Calculated properties

r2SCAN predicts that a neutral Fe vacancy in Na3FeF6 in P21/c (40-atom cell) has a total spin moment per cell of 12 Bohr magnetons and a largest local magnetic moment (spin contribution) of 3.306 Bohr magnetons.
HSE06 gives the (100) surface of HfNbSn in I4/mmm (6.0 Å film) a near-Fermi-level density of states (DOS, window half-width ≈ 0.2 eV) of 0.978 states/eV per atom.
r2SCAN gives LaAu4AgGa2 in R-3m, #166 a near-Fermi-level density of states (DOS, window half-width ≈ 0.4 eV) of 0.333 states/eV per atom.
r2SCAN+rVV10 predicts that a Ti5Si(100) slab in Cmmm, #65 (film 5.9 angstroms in thickness) has an E_vac − EF of 3.98 eV.
LDA gives a neutral palladium monovacancy in Co2PdAl3 in P4/mmm, #123 (24 atoms/cell) a near-Fermi-level density of states (DOS, window half-width ≈ 0.4 eV) of 0.449 states/eV per atom.
v2-sregTM gives a Sr4CaZn(101) slab in P4/mmm, #123 (film 11.5 angstroms in thickness) an E_vac − EF of 2.67 eV.
r2SCAN predicts that As substituting for Te (next to 4 Hg) in CdHgSeTe in P-4m2 (1 in 8) has an energy of substitution of 1.04 eV.
HSE06 predicts that MgGe2O3 in C2/m, #12 has a theoretical band-gap energy of 2.88 eV.
HSEsol gives Bi2SSeI2 in Pm, #6 a theoretical minimum direct energy gap of 2.235 eV and a mh* (harmonic average over directions) of 1.357 m_0.
v2-sregTM predicts that the (110) surface of VMo in Fd-3m (8.6 Å film) (remark: doubtful) has a near-Fermi-level density of states (DOS, window half-width ≈ 0.2 eV) of 1.059 states/eV per atom.
PBEsol predicts that an Ag5Cu3(11-20) slab in R3m, #160 (film 7.0 angstroms in thickness) has a near-Fermi-level density of states (DOS, window half-width ≈ 0.2 eV) of 0.262 states/eV per atom.
r2SCAN predicts that a BaSbO2Cl(100) slab in Cmcm, #63 (film 8.7 angstroms in thickness) has a specific surface energy of 0.76 J/m2.
EAM (force field) gives Co2NiCu in R3m, #160 a lowest q = 0 optical phonon frequency ν_opt (minus sign if imaginary) of 90.85 cm⁻¹.
PBEsol predicts that PtGeTe in P213, #198 has an E_f of -0.49 eV atom⁻¹.
HISS gives CdGeTeO6 in P312, #149 a theoretical minimum direct energy gap of 5.338 eV and a mh* (harmonic average over directions) of 1.023 m_0.
HSE06 predicts that a ZnInAsSe(11-20) slab in R3m, #160 (film 4.2 angstroms in thickness) has a specific surface energy of 0.34 J/m2.
BEEF-vdW gives a FeRh4(001) slab in I4/mmm, #139 (film 9.2 angstroms in thickness) (remark: not the ground state) a net magnetization of 0.56 μB per atom.
HSE06 gives a Pt2AgB(11-20) slab in R3m, #160 (film 9.1 angstroms in thickness) (remark: doubtful: it includes the strain energy of another functional's geometry) a specific surface energy of 1.38 J/m2.
MACE-MPA-0 (machine-learned potential) predicts that BaZn2Si2O7 in Cmcm, #63 has a mean atomic volume of 14.6 A^3/atom. Experimentally, BaZn2Si2O7 (Cmc21) has a volume of 13.93 Å³/atom (diffraction).
PET-MAD-S 1.6 (machine-learned potential) gives Zr2MoRh in Fm-3m, #225 a polycrystalline longitudinal sound velocity of 5.037 km/s, a polycrystalline transverse sound velocity of 2.579 km/s and a Debye temperature derived from elastic moduli of 327.7 K.
HISS gives a Pt7Ag4(001) slab in C2/m, #12 (film 13.4 angstroms in thickness) a near-Fermi-level density of states (DOS, window half-width ≈ 0.2 eV) of 0.534 states/eV per atom.
PBEsol predicts that TaNbW2Ru4Co8 in I4mm, #107 has a near-Fermi-level density of states (DOS, window half-width ≈ 0.4 eV) of 0.929 states/eV per atom and an energy of mixing ΔE_mix (reference states: TaWRu2Co4 and NbWRu2Co4, both in space group P4mm) of 0.033 meV/atom.
WC gives nickel replacing aluminum in Y3ZnAl2 in P4/mmm, #123 (1 out of 8) a near-Fermi-level density of states (DOS, window half-width ≈ 0.4 eV) of 0.681 states/eV per atom.
HSE06 predicts that a neutral indium monovacancy (site 2 of 2) in Sc3In2Al3N8 in P2/m, #10 (32 atoms/cell) has a theoretical largest eigenvalue gap in the neighborhood of the Fermi level of 2.529 eV and a theoretical E_LUMO − E_HOMO of 0.000 eV.